PBE gives body-centered cubic sodium ([110]–[001] shear strain: +1.12%) a density of states within about 0.2 eV of the Fermi level of 0.457 states/eV per atom, a mean Fermi velocity of 10.73 10⁵ m/s, a Drude plasma energy (mean over directions) of 6.049 eV, a resistivity times mean free path, ρλ (mean over directions) of 13.93 10⁻¹⁶ Ω m², an energy relative to the unstrained cell of 0.043 meV/atom and a shear stress of 0.052 GPa. Experimentally, unstrained Na (Im-3m) has a plasma energy of 5.7 eV (by fitting optical data). r2SCAN predicts that TaNbC (P3m1, trigonal) (keeping the TaNbN lattice) has a density of states within about 0.2 eV of the Fermi level of 0.246 states/eV per atom and a mean Fermi velocity of 4.120 10⁵ m/s. AM05 predicts that W<sub>3</sub>Ti<sub>2</sub> (I4/mmm, tetragonal) (keeping the W<sub>3</sub>Mo<sub>2</sub> lattice) has a density of states within about 0.2 eV of the Fermi level of 1.137 states/eV per atom. PBEsol gives Ti3Mo3Al2 (R32) a density of states within about 0.2 eV of the Fermi level of 1.165 states/eV per atom, a shear modulus (Hill average) of 60.50 GPa, a Young's modulus (Hill average) of 162.3 GPa, an elastic constant C11 of 247.4 GPa, an elastic constant C12 of 134.5 GPa and an elastic constant C13 of 127.3 GPa. PBE gives NaPb3 (Pm-3m) a density of states within about 0.2 eV of the Fermi level of 0.535 states/eV per atom. LDA predicts that Ba2N (R-3m) (+3% biaxial strain in the (0001) plane, other dimensions held) has a density of states within about 0.2 eV of the Fermi level of 0.654 states/eV per atom and a mean Fermi velocity of 2.737 10⁵ m/s. PBE gives TiNb2Al (P4/mmm) a density of states within about 0.2 eV of the Fermi level of 1.075 states/eV per atom and a mean Fermi velocity of 2.553 10⁵ m/s. PBE predicts that antiperovskite MgCNi<sub>3</sub> ((001) in-plane biaxial strain of -1%) has a density of states within about 0.2 eV of the Fermi level of 0.872 states/eV per atom, an energy relative to the unstrained cell of 2.506 meV/atom and a mean in-plane stress, positive in tension of -3.683 GPa. PBEsol predicts that AgInSn (R3m, rhombohedral) has a density of states within about 0.2 eV of the Fermi level of 0.422 states/eV per atom, a mean Fermi velocity of 10.58 10⁵ m/s, an elastic constant C11 of 60.71 GPa, an elastic constant C12 of 52.86 GPa, an elastic constant C13 of 61.78 GPa and an elastic constant C33 of 78.52 GPa. PBEsol predicts that rock-salt HfC (Fm-3m) (at 4 GPa) has a density of states within about 0.2 eV of the Fermi level of 0.144 states/eV per atom, a shear modulus (Hill average) of 201.7 GPa, a Young's modulus (Hill average) of 484.9 GPa, an elastic constant C11 of 592.1 GPa, an elastic constant C12 of 111.0 GPa and an elastic constant C44 of 179.2 GPa. Measurements on HfC (B1 NaCl, Fm-3m) at ambient pressure find a shear modulus of 193 GPa, a C12 of 114 GPa (298 K) and a C44 of 180 GPa (298 K). Measurements on HfC (Fm-3m) at ambient pressure find a Young's modulus of 462 GPa (polycrystal, 298 K, C/Hf 0.967, adjusted to zero porosity) and a C11 of 500 GPa. PBEsol predicts that LiTiO<sub>2</sub> (I4<sub>1</sub>/amd, tetragonal) (keeping the LiInO<sub>2</sub> lattice) has a density of states within about 0.2 eV of the Fermi level of 0.502 states/eV per atom, a spin polarisation near the Fermi level of 81.66 % and a largest spin moment on one atom of 0.821 μB. PBEsol predicts that Ag<sub>2</sub>CuIn (I-4m2, tetragonal) (keeping the Ag<sub>2</sub>CuAl lattice) has a density of states within about 0.2 eV of the Fermi level of 0.291 states/eV per atom, a Drude plasma energy (mean over directions) of 8.605 eV, a Drude plasma energy (in the basal plane) of 8.890 eV, a Drude plasma energy (along c) of 8.006 eV, a resistivity times mean free path, ρλ (mean over directions) of 8.542 10⁻¹⁶ Ω m² and a resistivity times mean free path, ρλ (in the basal plane) of 8.110 10⁻¹⁶ Ω m². r2SCAN gives InGaNSb (R3m, rhombohedral) a density of states within about 0.2 eV of the Fermi level of 0.149 states/eV per atom. PBE predicts that AgCuIn (F-43m, cubic) has a density of states within about 0.2 eV of the Fermi level of 0.395 states/eV per atom and a mean Fermi velocity of 11.29 10⁵ m/s. PBE predicts that TaAl (Pm-3m, cubic) has a density of states within about 0.2 eV of the Fermi level of 0.934 states/eV per atom. LDA gives LaPt<sub>5</sub> (P6/mmm, hexagonal) a density of states within about 0.2 eV of the Fermi level of 0.701 states/eV per atom. r2SCAN predicts that NaTl-type lithium aluminide has a density of states within about 0.2 eV of the Fermi level of 0.135 states/eV per atom, a Drude plasma energy (mean over directions) of 2.511 eV and a resistivity times mean free path, ρλ (mean over directions) of 43.23 10⁻¹⁶ Ω m². PBEsol gives TiMoCu<sub>2</sub> (P4mm, tetragonal) a density of states within about 0.2 eV of the Fermi level of 1.049 states/eV per atom, a mean Fermi velocity of 2.136 10⁵ m/s, a Drude plasma energy (mean over directions) of 3.464 eV, a Drude plasma energy (in the basal plane) of 3.578 eV, a Drude plasma energy (along c) of 3.224 eV and a resistivity times mean free path, ρλ (mean over directions) of 11.31 10⁻¹⁶ Ω m². r2SCAN predicts that C54 titanium disilicide (Fddd, orthorhombic) (pressure: 12 GPa) has a density of states within about 0.2 eV of the Fermi level of 0.322 states/eV per atom. r2SCAN predicts that TiRu (Pm-3m, cubic) (keeping the HfRu lattice) has a density of states within about 0.2 eV of the Fermi level of 0.227 states/eV per atom, a mean Fermi velocity of 6.210 10⁵ m/s, a Drude plasma energy (mean over directions) of 3.662 eV and a resistivity times mean free path, ρλ (mean over directions) of 23.23 10⁻¹⁶ Ω m². LDA gives β-cobalt aluminide a density of states within about 0.2 eV of the Fermi level of 0.432 states/eV per atom and a mean Fermi velocity of 3.239 10⁵ m/s. rev-vdW-DF2 gives TiAg (P4/nmm, tetragonal) a density of states within about 0.2 eV of the Fermi level of 0.597 states/eV per atom and a mean Fermi velocity of 3.879 10⁵ m/s. r2SCAN predicts that PdCuSn2 (P-3m1) has a density of states within about 0.2 eV of the Fermi level of 0.316 states/eV per atom, a mean Fermi velocity of 10.67 10⁵ m/s, a shear modulus (Hill average) of 34.99 GPa, a Young's modulus (Hill average) of 94.24 GPa, an elastic constant C11 of 131.4 GPa and an elastic constant C12 of 95.25 GPa. PBE gives Cr3Si-type V<sub>3</sub>Pt a density of states within about 0.2 eV of the Fermi level of 1.373 states/eV per atom.